Calculated properties

1. Al4MgSr (P6/mmm, #191): PBEsol atomic volume 22 Å³ per atom
2. ordered HgSe0.8Te0.2 (R3m, #160), +1.2% uniaxial deformation along [0001]: LDA atomic volume 29 Å³ per atom
3. MoZrSi (Pnma, #62): PET-OMAD-S (machine-learned potential) atomic volume 16 Å³ per atom
4. SeOF2 (P1), at 1 GPa: optB88-vdW atomic volume 15 Å³ per atom [measured: SeOF2 (Pca21) at ambient pressure: volume = 16.44 Å³/atom (diffraction)]
5. chalcopyrite SnZnP2: B3LYP atomic volume 24 Å³ per atom
6. Ta3C2 (P4/mbm, #127): AM05 atomic volume 12 Å³ per atom
7. CdLa3O (Pm-3m): optB88-vdW atomic volume 26 Å³ per atom
8. BiSn2Zn2P2As (C2, #5): LDA atomic volume 25 Å³ per atom
9. PdCo5 (P-3m1, #164), 15 GPa: HSE06 atomic volume 11 Å³ per atom
10. Pb5MgSSe5 (P2/m, #10), biaxial ε∥ = +1.5%, (001) plane: PBEsol atomic volume 27 Å³ per atom
11. BiSnAu3Sb (Cmcm, #63): r²SCAN atomic volume 24 Å³ per atom
12. ZnIr2Ge (P4/mmm, #123): r²SCAN+SOC atomic volume 14 Å³ per atom
13. Mg2Sc2Cd3Zn (P-4m2): PET-OMat-S (machine-learned potential) atomic volume 21 Å³ per atom
14. GaAlCu4S6 (Cm, #8): MACE-MPA-0 (machine-learned potential) atomic volume 19 Å³ per atom
15. AlCdBa (I4/mmm, #139): HSE06 atomic volume 32 Å³ per atom
16. IrRuTi4Si4 (C2/m, #12): vdW-DF2 atomic volume 16 Å³ per atom
17. ordered Ga0.25Al0.75Sb (P-4m2, #115): PBEsol atomic volume 29 Å³ per atom
18. BaBiO2Cl (I4mm): PBEsol atomic volume 21 Å³ per atom
19. Zn2Cd3MgO6 (P3m1, #156): PBEsol atomic volume 14 Å³ per atom
20. Al3GaIn2P6 (P31m, #157): SevenNet-l3i5 (machine-learned potential) atomic volume 23 Å³ per atom
21. AgCNS (Pnnm, #58), biaxial ε∥ = +0.75%, (001) plane: HSE06 atomic volume 22 Å³ per atom [measured: unstrained AgCNS (Pnnm): volume = 20.16 Å³/atom (diffraction)]
22. PbSi7 (Cmm2, #35): r²SCAN atomic volume 23 Å³ per atom
23. NbTaMg4N6 (C2, #5): r²SCAN atomic volume 12 Å³ per atom
24. ordered W0.25Mo0.75C (P-6m2, #187): AM05 atomic volume 10 Å³ per atom
25. ZrNa2Br6 (Fm-3m, #225): PBEsol atomic volume 31 Å³ per atom
26. ZnZr4C2Sb (P-6m2, #187): r²SCAN atomic volume 18 Å³ per atom
27. In7As2Sb5 (R3m): r²SCAN atomic volume 33 Å³ per atom
28. Pb2AcKSe4 (I4/mmm, #139): r²SCAN+SOC atomic volume 31 Å³ per atom
29. CaNiPdSi2 (I-4m2): LDA atomic volume 16 Å³ per atom
30. MgGeP2 (I-42d, #122): LDA atomic volume 22 Å³ per atom
31. ordered Cs0.5Na0.5S (Imm2, #44): rMS-RPBEl atomic volume 43 Å³ per atom
32. Pb7Si (R3m, #160): PET-OMat-S (machine-learned potential) atomic volume 40 Å³ per atom